Al6GaP7 (R3m, #160) by GFN1-xTB (tight binding) (remark: without LO-TO splitting) → highest Γ-point phonon frequency 421 1/cm
WTa (Cmmm, #65), +2.4% biaxial strain in the (001) plane, other dimensions held by EAM (force field) (remark: without LO-TO splitting) → highest Γ-point phonon frequency 186 1/cm
SnGeO4 (Cmmm, #65), -1.5% uniaxial strain along [010] by PET-MAD-S 1.6 (machine-learned potential) (remark: without LO-TO splitting) → highest Γ-point phonon frequency 823 1/cm
CaH2 (Fm-3m, #225) by AM05 (remark: without LO-TO splitting) → highest Γ-point phonon frequency 922 1/cm
AgCuKI3 (Pmm2, #25) by PBEsol (remark: without LO-TO splitting) → highest Γ-point phonon frequency 145 1/cm
Sn4C3Ge (P-4m2, #115) by PET-OMat-S (machine-learned potential) (remark: without LO-TO splitting) → highest Γ-point phonon frequency 542 1/cm
Al4GaAs5 (Imm2, #44) by GFN1-xTB (tight binding) (remark: without LO-TO splitting) → highest Γ-point phonon frequency 352 1/cm
In2ScLuN4 (Cm, #8) by PBE (remark: without LO-TO splitting) → highest Γ-point phonon frequency 559 1/cm
InTe (Fm-3m), at 6 GPa by r2SCAN (remark: without LO-TO splitting) → highest Γ-point phonon frequency 111 1/cm
GeSiO4 (P2, #3), -1% uniaxial strain along [001] by r2SCAN (remark: without LO-TO splitting) → highest Γ-point phonon frequency 1119 1/cm
L21 InCu2La, -4.5% uniaxial strain along [111], other dimensions held by WC (remark: without LO-TO splitting) → highest Γ-point phonon frequency 192 1/cm
AlSc2N3 (P-3m1, #164), +3% uniaxial strain along [1-100] by MACE-MPA-0 (machine-learned potential) (remark: without LO-TO splitting) → highest Γ-point phonon frequency 672 1/cm
Al4P2AsSb (Pmm2, #25), -1% biaxial strain in the (010) plane by r2SCAN (remark: without LO-TO splitting) → highest Γ-point phonon frequency 414 1/cm
CsBrF6 (R-3, #148) by SevenNet-l3i5 (machine-learned potential) (remark: without LO-TO splitting) → highest Γ-point phonon frequency 535 1/cm [experiment: highest zone-centre phonon = 562 cm⁻¹ (powder, Raman)]
NbRuCN (P-6m2, #187) by PET-OMAD-S (machine-learned potential) (remark: without LO-TO splitting) → highest Γ-point phonon frequency 594 1/cm
Al3Cu3Ru2 (P-6m2, #187) by SevenNet-l3i5 (machine-learned potential) (remark: without LO-TO splitting) → highest Γ-point phonon frequency 388 1/cm
In2GaP3 (I-4m2) by PBE (remark: without LO-TO splitting) → highest Γ-point phonon frequency 331 1/cm
Ag2H2OSe (Pm, #6) by LDA (remark: doubtful: it relaxed to a cell whose proportions differ from the given one's by over 8%; without LO-TO splitting) → highest Γ-point phonon frequency 3388 1/cm
zinc-blende AlN by PBEsol (remark: without LO-TO splitting) → highest Γ-point phonon frequency 651 1/cm [experiment: AlN (F-43m): highest zone-centre phonon = 646 cm⁻¹ (film, infrared spectroscopic ellipsometry)]
MgZnO2 (R-3m) by r2SCAN (remark: without LO-TO splitting) → highest Γ-point phonon frequency 557 1/cm
2H-SiC by MS2 (remark: without LO-TO splitting) → highest Γ-point phonon frequency 845 1/cm [experiment: SiC (3-layer polytype, F-43m): highest zone-centre phonon = 795 cm⁻¹ (Raman)]
SnZn6Ge (Pmm2, #25) by PET-OMAD-S (machine-learned potential) (remark: without LO-TO splitting) → highest Γ-point phonon frequency 203 1/cm
cubic SrTiO3 (Pm-3m), +1.6% biaxial strain in the (110) plane by PET-OMAD-S (machine-learned potential) (remark: without LO-TO splitting) → highest Γ-point phonon frequency 514 1/cm [experiment: unstrained SrTiO3 (cubic perovskite, Pm-3m): highest zone-centre phonon = 544 cm⁻¹ (single crystal, 300 K, infrared ellipsometry)]
half-Heusler PtScSb by PBE (remark: without LO-TO splitting) → highest Γ-point phonon frequency 217 1/cm
B1 GaN, -4.5% biaxial strain in the (001) plane, other dimensions held by GFN1-xTB (tight binding) (remark: without LO-TO splitting) → highest Γ-point phonon frequency 243 1/cm [experiment: unstrained GaN (F-43m): highest zone-centre phonon = 552 cm⁻¹]
In2PBr (P-6m2, #187) by LDA (remark: without LO-TO splitting) → highest Γ-point phonon frequency 353 1/cm
In2SeS, isolated sheet by PBE (remark: without LO-TO splitting) → highest Γ-point phonon frequency 261 1/cm
GaLi5N2Te (P4/mmm, #123) by LDA (remark: without LO-TO splitting) → highest Γ-point phonon frequency 827 1/cm
D019 Ti3Ga (P63/mmc), -0.75% uniaxial strain along [11-20] by PBEsol (remark: without LO-TO splitting) → highest Γ-point phonon frequency 289 1/cm
Ba2CoVO6 (Pmm2) by PET-OMat-S (machine-learned potential) (remark: without LO-TO splitting) → highest Γ-point phonon frequency 701 1/cm
Hg3Cd2S3Se2 (R3m, #160) by Stillinger-Weber (force field) (remark: without LO-TO splitting) → highest Γ-point phonon frequency 358 1/cm
HfWO4 (Pc) by MACE-MPA-0 (machine-learned potential) (remark: without LO-TO splitting) → highest Γ-point phonon frequency 622 1/cm